We ran MACE-MPA-0 (machine-learned potential) on RhNi4 in I4/mmm and found that its bulk modulus B<sub>0</sub> is 220 GPa. We ran HSE12 on hexagonal WC in P-6m2 and found that its electronic density of states near the Fermi level (within about 0.4 eV) is 0.081 states/eV per atom. We ran hybrid DFT (HSE06) on v<sub>Ge</sub> (q = 0) in tetragonal Zr<sub>3</sub>Ge<sub>2</sub> in P4/mbm (supercell size: 30 atoms, chemical potential limit: Zr-rich) (remark: doubtful: it includes the strain energy of another functional's geometry) and found that its formation energy E<sub>f</sub> is 1.43 eV. We ran DFT (r2SCAN) on the (10-10) surface of hexagonal MgRh<sub>2</sub> in P6<sub>3</sub>/mmc (d<sub>slab</sub> = 8.8 Å) and found that its specific surface energy is 1.70 J/m^2. We ran SevenNet-0 (machine-learned potential) on tetragonal CdSnP<sub>2</sub> in P-4m2 and found that its average volume per atom is 26.3 A^3/atom. When Na6CrFeSi2C2O14 in Pm is calculated with DFT (r2SCAN) (remark: not the ground state; doubtful), the harmonic average of the effective mass of holes over crystal directions is 5.040 m0. We ran vdW-DF-cx on a neutral Cr-on-Ta antisite (site 1 of 2) in Ti2CrTa3C6 in C2/m (24-atom cell, from the pure elements) (remark: doubtful: it includes the strain energy of another functional's geometry) and found that its formation energy E<sub>f</sub> is 1.92 eV. When rhombohedral ordered ZnTe<sub>0.25</sub>Se<sub>0.75</sub> in R-3m is calculated with r²SCAN+D3(BJ), the ΔE<sub>f</sub> is -0.62 eV per atom. We ran PET-MAD-S 1.6 (machine-learned potential) on B4PAs2Sb in R3m and found that its modulus of rigidity (Hill average) is 112.5 GPa, its Hill-averaged Young's modulus is 262.9 GPa, its elastic stiffness c11 is 293.6 GPa, its elastic stiffness c12 is 61.60 GPa, its elastic stiffness c13 is 37.60 GPa and its elastic stiffness c33 is 328.8 GPa. When the (001) surface of monoclinic Hf<sub>2</sub>Ti<sub>2</sub>N<sub>3</sub> in C2/m (d<sub>slab</sub> = 5.1 Å) is calculated with optB88-vdW (remark: doubtful: it includes the strain energy of another functional's geometry), the specific surface energy is 2.40 J/m^2. When the (110) surface of tetragonal TaWMo<sub>2</sub> in P4/mmm (d<sub>slab</sub> = 4.5 Å) is calculated with EAM (force field), the specific surface energy is 2.25 J/m^2. We ran rev-vdW-DF2 on ScTeS2 in P21/m (remark: doubtful) and found that its electronic density of states near the Fermi level (within about 0.4 eV) is 0.206 states/eV per atom. When Cu<sub>Mg</sub> in rhombohedral MgSc<sub>2</sub>SnO<sub>6</sub> in R3 (substituted fraction x = 1/4) is calculated with hybrid DFT (HSE06), the computed energy of the lowest unoccupied state relative to the highest occupied state is 3.146 eV, the cell spin magnetic moment is 1 μB and the maximum local spin moment is 0.802 μB. We ran mBEEF on tetragonal Ni<sub>2</sub>AgAl<sub>3</sub> in P4/mmm (remark: doubtful: it includes the strain energy of another functional's geometry) and found that its ΔE<sub>f</sub> is -0.57 eV per atom. When Cs4Na4Tl4Bi3Sb in R3m is calculated with hybrid DFT (HSE06), the ρ is 5.463 g/cm^3, the mean nearest-neighbor separation is 3.346 Å, the a-axis length is 10.60 Å, the c is 20.52 Å, the average distance between Bi and its 6 nearest neighbours is 3.244 Å and the average distance between Sb and its 6 nearest neighbours is 3.198 Å. When the (100) surface of monoclinic BaNi<sub>3</sub>P<sub>2</sub> in C2/m (d<sub>slab</sub> = 6.6 Å) is calculated with DFT (PBEsol), the electronic density of states near the Fermi level (within about 0.2 eV) is 0.619 states/eV per atom. We ran DFT (PBEsol) on v<sub>Al</sub> (q = 0) (next to 10 Al and 2 Ni) in tetragonal NiAl<sub>8</sub> in I4/mmm (27-atom simulation cell) (remark: doubtful) and found that its electronic density of states near the Fermi level (within about 0.4 eV) is 0.462 states/eV per atom. When Bi<sub>Cd</sub> (site 2 of 3) in monoclinic Cd<sub>5</sub>ZnO<sub>6</sub> in C2/m (5% Bi doping) is calculated with r²SCAN+SOC, the computed max. energy gap near E<sub>F</sub> is 0.856 eV and the computed energy of the lowest unoccupied state relative to the highest occupied state is 0.000 eV. In the lab, Cd5ZnO6 (alloy, Fm-3m) shows a band gap of 1.09 eV (film, ARPES). We ran vdW-DF-C09 on W<sub>Mo</sub> in rhombohedral MoInF<sub>6</sub> in R-3 (substituted fraction x = 1/4) and found that its cell spin magnetic moment is 6 μB and its maximum local spin moment is 2.384 μB. We ran DFT (PBEsol) on a neutral Se vacancy in AgBiOSe in P4/nmm (32-atom cell) and found that its computed max. energy gap near E<sub>F</sub> is 0.233 eV and its computed energy of the lowest unoccupied state relative to the highest occupied state is 0.233 eV. In the lab, undoped AgBiOSe (P4/nmm) shows a band gap of 0.95 eV (powder, diffuse reflectance). When orthorhombic ordered GaP<sub>0.2</sub>Sb<sub>0.8</sub> in Imm2 is calculated with DFT (r2SCAN), the ΔE<sub>f</sub> is -0.26 eV per atom. When the (101) surface of Pt2Ni3Al5 in P4/mmm (5.8 Å film) is calculated with r²SCAN+rVV10, the specific surface energy is 2.34 J/m^2. We ran DFT (PBEsol) on v<sub>Cr</sub> (q = 0) (site 2 of 2) in rhombohedral Ba<sub>3</sub>Cr<sub>2</sub>S<sub>6</sub> in R-3c (relative to the pure elements, supercell of 44 atoms) (remark: not the ground state) and found that its formation energy E<sub>f</sub> is 3.56 eV. When the (010) surface of orthorhombic Sc<sub>2</sub>BiSbO<sub>8</sub> in Cmmm (d<sub>slab</sub> = 3.5 Å) is calculated with r²SCAN+D3(BJ)-ATM, the computed E<sub>gap</sub> is 1.53 eV. We ran DFT (r2SCAN) on the (001) surface of tetragonal CaCo<sub>4</sub>Sn<sub>6</sub> in I-42m (d<sub>slab</sub> = 4.6 Å) and found that its specific surface energy is 1.19 J/m^2. When the (010) surface of double perovskite Sr<sub>2</sub>CeIrO<sub>6</sub> (d<sub>slab</sub> = 5.8 Å) is calculated with DFT (r2SCAN), the CBM depth below vacuum is 3.63 eV. We ran SCAN+rVV10 on the (010) surface of monoclinic BaAuBiSe<sub>3</sub> in P2<sub>1</sub>/m (d<sub>slab</sub> = 6.4 Å) (remark: doubtful: the cells may differ in a second way, such as a distortion that only some of them made, so their differences needn't come from the stated change) and found that its computed lowest direct band-gap energy E<sub>dir</sub> is 0.951 eV. When Bi substituting for Ti in Ti3Sn in Pm-3m (1 in 24) is calculated with DFT (r2SCAN), the substitution energy E<sub>sub</sub> is 0.92 eV. We ran DFT (LDA) on Bi<sub>Zr</sub> in orthorhombic BaZrO<sub>3</sub> in Imma (substituted fraction x = 1/8) (remark: doubtful: it includes the strain energy of another functional's geometry) and found that its substitution energy E<sub>sub</sub> is 8.85 eV. We ran DFT (PBEsol) on Ga<sub>i</sub> (q = 0) in rhombohedral ScGaO<sub>3</sub> in R3 (relative to the pure elements, supercell of 40 atoms) and found that its formation energy E<sub>f</sub> is 3.39 eV. When Ir<sub>Ta</sub> (q = 0) in hexagonal TaIrRh in P6<sub>3</sub>/mmc (36-atom simulation cell) is calculated with hybrid DFT (HSE06), the electronic density of states near the Fermi level (within about 0.4 eV) is 0.571 states/eV per atom. We ran HSEsol+SOC on the (100) surface of La3B2N4 in Immm (5.4 Å film) (remark: doubtful: it includes the strain energy of another functional's geometry) and found that its specific surface energy is 1.44 J/m^2.